Computed values

| Formula | Space group | System | Functional | Cell volume per atom [Å^3/atom] | measured |
|---|---|---|---|---|---|
| Cu3Bi2 | P-3m1 | - | PET-OMAD-S (machine-learned potential) | 19.8 | - |
| NiWMoAl | F-43m | - | r²SCAN | 14.3 | - |
| AgPN2 | I-42d | - | GGA-PBEsol | 10.9 | - |
| SiC | P63/mmc | - | LDA | 8.2 | SiC (R3m): volume 10.33 Å³/atom (diffraction) |
| half-Heusler YNiSb | - | - | LDA | 19.9 | volume 20.96 Å³/atom (diffraction) |
| delafossite AgInO2 | R-3m | +1.2% biaxial strain in the (0001) plane | AM05 | 15.3 | unstrained AgInO2 (R-3m): volume 14.63 Å³/atom (diffraction) |
| GaP | - | (001) biaxial strain, ε = +0.8% | r²SCAN | 20.4 | unstrained GaP (F-43m): volume 20.24 Å³/atom (diffraction) |
| CoCuAl2 | Fm-3m | - | r²SCAN | 12.1 | - |